Computed values

compound  space group  case  theory  volume [Å3/atom]  experimental value
KCu2NbSe4  Ama2  -  MACE-MPA-0 (machine-learned potential)  27.6  volume = 25.42 Å³/atom (diffraction)
hexagonal Mo₃ReS₈  P6̄m2, No. 187  -  PBEsol+D3(BJ)-ATM  16.3  -
MoW2O9  Cmmm  -  GGA-PBEsol  14.9  -
tetragonal Li₂TiMoO₆  P4/mmm, No. 123  external pressure of 10 GPa  PET-MAD-S 1.6 (machine-learned potential)  10.7  -